[SevenNet-l3i5 (machine-learned potential)] AgCu2Al (space group P3m1): elastic modulus C11 = 173.3 GPa, elastic modulus C12 = 105.2 GPa, elastic modulus C13 = 91.55 GPa, elastic modulus C33 = 152.8 GPa, elastic modulus C44 = 10.65 GPa
[DFT-PBEsol] cubic LaAlO3 (space group Pm-3m), +2% uniaxial strain along [110]: me* = 0.51 m_0
[SevenNet-l3i5 (machine-learned potential)] Cs2TaPAs (space group Immm) (remark: doubtful: it relaxed to a cell whose proportions differ from the given one's by over 8%): atomic volume = 41 Å³/atom
[PET-MAD-S 1.6 (machine-learned potential)] hcp Fe (space group P6₃/mmc), biaxially strained by +0.5% in the (0001) plane: atomic volume = 10 Å³/atom; vs lab value: unstrained Fe (Im-3m): volume = 11.84 Å³/atom (diffraction)